Within HSE06, tetragonal ordered CaZr$_{0.5}$Ti$_{0.5}$O$_{3}$ (P4/mmm) (in the unit cell of Pb$_{2}$ZrTiO$_{6}$) is found to have a theoretical band gap of 3.81 eV.
Within RPBE, ZrSiS (P4/nmm) (+1.6% biaxial strain in the (110) plane) (remark: without LO-TO splitting) is found to have an ω$_{max}$(Γ) of 366 1/cm. Experiment gives unstrained ZrSiS (tetragonal PbFCl-type, P4/nmm) a highest zone-centre phonon of 347 cm⁻¹ (single crystal, 300 K, Raman spectroscopy).
tetragonal Sr$_{2}$TiCoO$_{6}$ (strontium titanium cobalt oxide) (P4/mmm) (under uniaxial strain of +4.5% in the [001] direction) was studied in CHGNet 0.3.0 (machine-learned potential), where its energy relative to the unstrained structure equals 8.604 meV per atom and its longitudinal stress in uniaxial tension (+) or compression (−) equals 5.383 GPa.
Within WC, trigonal strontium magnesium niobate (Sr$_{3}$MgNb$_{2}$O$_{9}$) (P-3m1) (under uniaxial strain of +1% in the [11-20] direction) (remark: doubtful: it includes the strain energy of another functional's geometry) is found to have an energy relative to the unstrained structure of 2.275 meV per atom.
Within PBEsol, monoclinic ordered NiGe$_{0.25}$Si$_{0.75}$ (Pm) (+2.4% biaxial (001) strain at constant perpendicular cell length) is found to have a D(E) averaged from about 0.2 eV below to about 0.2 eV above E$_{F}$ of 0.273 states/eV per atom, an energy relative to the unstrained structure of 16.74 meV per atom and an average of the two in-plane principal stresses (tension taken as positive) of 8.984 GPa.
Within PBEsol, zincblende boron phosphide (biaxial ε$_{∥}$ = +2.25%, (001) plane) is found to have a min. optical phonon freq. at Γ (imag. as negative) of 796.3 1/cm.
Within r2SCAN, hexagonal intermetallic Be$_{3}$Sn (P-6m2) is found to have a D(E) averaged from about 0.2 eV below to about 0.2 eV above E$_{F}$ of 0.429 states/eV per atom and an average electron speed at the Fermi level of 7.961 10⁵ m/s.
anatase titanium dioxide (I4$_{1}$/amd) (+2% axial strain along [001] at fixed cross-section) was studied in GFN1-xTB (tight binding) (remark: without LO-TO splitting), where its ω$_{max}$(Γ) equals 527 1/cm. As measured, unstrained TiO2 (anatase, I41/amd) has a highest zone-centre phonon of 639 cm⁻¹ (powder, Raman).
A sheet of gallium(II) sulfide (GaS) (uniaxial strain of +0.8% parallel to the shortest primitive vector) was studied in SCAN, where its ionisation energy equals 6.50 eV.
Within PBEsol, CdI2-type palladium ditelluride (biaxial ε$_{∥}$ = +2.4%, (0001) plane) is found to have a mean atomic volume of 24.3 Å3/atom. In experiments on unstrained PdTe2 (P-3m1), the volume is 23.90 Å³/atom (113 K, diffraction).
cubic LaSc$_{3}$N$_{4}$ (lanthanum scandium nitride) (Pm-3m) (Imma site ordering, fraction of unlike pairs = 50%) was studied in PBEsol (remark: doubtful: it includes the strain energy of another functional's geometry), where its formation energy per atom equals -1.85 eV atom⁻¹.
A sheet of arsenic trisulfide (As$_{2}$S$_{3}$) was studied in PBEsol, where its lattice parameter a equals 4.152 angstrom, its cell parameter along the b axis equals 11.38 angstrom, its average distance from each atom to its closest neighbor equals 2.267 angstrom and its vertical height h between the lowest and highest atoms equals 2.674 angstrom.